In experiments on bulk HfSiO4 (amorphous), the band gap is 6.0 eV. With DFT-PBEsol, we obtain for hafnium silicate (1 1 0) [F-43m, cubic] (slab thickness = 8.7 Å) a calculated bandgap of 0.87 eV.
Calculations on ordered InP0.6Sb0.4 (11-20) [R3m, rhombohedral] (slab thickness = 6.5 Å) with PBE0 yield a calculated bandgap of 1.67 eV.
With DFT (LDA), we obtain for a sheet of Ta3BrCl7 a calculated bandgap of 0.00 eV.
Calculations on LaSi2NbO8 [I-4m2] with DFT-PBEsol yield a calculated bandgap of 2.37 eV.
Calculations on HfTi2VO8 [Cm, monoclinic] with mBJ yield a calculated bandgap of 2.29 eV.
With PW91, we obtain for W2MoSi4Ge2 [C2, monoclinic] a calculated bandgap of 0.00 eV.
Measurements on HgSe (F-43m) find a band gap of 0.0 eV (zero-gap material). Calculations on zinc-blende HgSe [F-43m] with hybrid DFT (HSE06) yield a calculated bandgap of 0.00 eV.
As measured, bulk Au (Fm-3m) has a band gap of 0 eV (a metal, no gap). Calculations on gold (1 1 1) [Fm-3m, cubic] (slab thickness = 11.8 Å) with PW91 yield a calculated bandgap of 0.00 eV.
With HSE06@PBE, we obtain for SnSi2Ge3 (0 1 0) [Imm2, orthorhombic] (d_slab = 6.1 Å, hydrogen termination) a calculated bandgap of 1.46 eV.
With r²SCAN+rVV10, we obtain for a sheet of ordered HfSe1.5S0.5 a calculated bandgap of 1.00 eV.
Calculations on PdNiSi2 [Pmn2_1, orthorhombic] with PBE+rVV10L yield a calculated bandgap of 0.00 eV.
Calculations on ordered In0.5Ga0.5S [R3m, rhombohedral] with HSE06@PBE yield a calculated bandgap of 1.64 eV.
Experimentally, bulk LiPd2Ge (Fm-3m) has a band gap of 0 eV (a metal, no gap). With WC, we obtain for the (110) surface of Heusler LiPd2Ge [Fm-3m] (8.5 Å film) a calculated bandgap of 0.00 eV.
Calculations on HfSnS4 [I-4m2, tetragonal] with DFT-PBE yield a calculated bandgap of 0.95 eV.
Measurements on BAs (cubic, F-43m) find a band gap of 2.1 eV (single crystal, (110) face, approximate, interior of cleaved surface, p-type, possible tip-induced band bending, scanning tunnelling spectroscopy). With HSE06@PBE, we obtain for cubic boron arsenide (1 1 0) [F-43m, cubic] (slab thickness = 6.7 Å) a calculated bandgap of 1.19 eV.
With PBE0@PBE, we obtain for ordered In0.6Al0.2Ga0.2As [Cm, monoclinic] a calculated bandgap of 1.45 eV.
Calculations on a sheet of InSbSeSTe with DFT (r2SCAN) yield a calculated bandgap of 0.88 eV.
Calculations on InGa2N3 (1 1 0) [Cmc2_1, orthorhombic] (slab thickness = 9.9 Å) with HSE06@PBE yield a calculated bandgap of 2.12 eV.
With PBE0@PBE, we obtain for ordered Ga0.6Al0.4As0.2Sb0.8 [Cm, monoclinic] a calculated bandgap of 1.85 eV.
In experiments on Ga2O3 (R-3c), the band gap is 5.1 eV (α, corundum). With PBE+D3(BJ), we obtain for α-gallium(III) oxide [R-3c, rhombohedral] a calculated bandgap of 2.26 eV.
Calculations on Li4SrB2O6 [P4_2/mnm, tetragonal] with HSE06@PBE yield a calculated bandgap of 5.83 eV.
Measurements on bulk HgTe (zincblende, F-43m) find a band gap of 0.0 eV (298 K, zero-gap, direct). Calculations on the (10-10) surface of wurtzite HgTe [P63mc] (8.0 Å film) with DFT-PBEsol yield a calculated bandgap of 0.70 eV.
With DFT (r2SCAN), we obtain for In2NP (11-20) [P3m1, trigonal] (slab thickness = 5.8 Å) a calculated bandgap of 0.79 eV.
Calculations on BaGe5 [Imma] with WC yield a calculated bandgap of 0.00 eV.